Computed values

[HSE06] BaAgAs (11-20) [P63/mmc], 6.8 Å film: theoretical direct gap Eg,dir = 0.517 eV
[LDA] stishovite (SiO2) [P42/mnm], (1 1 0)-oriented surface, 15.0 Å film: theoretical direct gap Eg,dir = 3.785 eV; vs experiment: bulk SiO2 (P42/mnm): optical gap 8.75 eV (single crystal, 290 K, optical absorption threshold)
[PBE0@PBE] Bi3SbS2Te4 [Cm], sheet, 2 layers: theoretical direct gap Eg,dir = 1.469 eV
[HSE06@PBE] Si (0 0 1), 5.5 Å film, hydrogen-capped: theoretical direct gap Eg,dir = 2.748 eV; vs experiment: bulk Si (Fd-3m): smallest direct gap 3.48 eV